## TiAl3 intermetallic (I4/mmm)
r²SCAN results
cell length a: 3.853 Å
c: 33.61 Å

## MgAg2SnTe4 (I-4), Pb substituting for Ag (site 2 of 2), 1 in 8
PET-OMat-S (machine-learned potential) results
ΔE_sub: 0.19 eV

## strontium calcium hafnium oxide Sr3CaHf4O12 (Pm), lutetium-on-hafnium substitution (site 2 of 2), 1 in 8
r²SCAN results
net spin magnetization integrated over the cell: 0.965 μB
maximum local spin moment: 0.121 μB

## μ-Ta7Fe6(10-11) surface, 12.5 Å film
EAM (force field) results
surface formation energy: 2.46 J m⁻²

## RhIn2 intermetallic (P4/mmm)
vdW-DF3-opt2 results
electronic density of states near the Fermi level (within about 0.4 eV): 0.504 states/eV per atom

## Cu2CdSiS2Se2(110) surface (Fmm2), 11.1 Å film
BEEF-vdW results
CBM depth below vacuum: 5.14 eV

## barium magnesium silicide BaMgSi (Pnma), copper-on-magnesium substitution, 1 in 8
HSE06 results
theoretical largest energy gap near the Fermi level: 0.236 eV
theoretical energy gap between occupied and unoccupied states: 0.000 eV

## SrHN(010) surface (Cmcm), 12.6 Å film
TM results
CBM depth below vacuum: 1.53 eV

## B1 ScN
PET-OMat-S (machine-learned potential) results
bulk modulus: 196 GPa
experimental value: bulk modulus 221 GPa (powder, synchrotron XRD in a diamond anvil cell to 53.9 GPa)

## TiS2I2, hafnium-on-titanium substitution in a sheet, 1 in 8
HSE06 results
CBM depth below vacuum: 4.66 eV

## scandium indium zinc selenide ScInZnSe3 (P21/m)
PET-OMat-S (machine-learned potential) results
volume per atom: 26.4 A^3/atom

## Ta6Cr5Mn intermetallic (Immm), (001) face, 6.5 Å film
HSE06 results
remark: doubtful
degree of spin polarisation around E_F: -41.95 %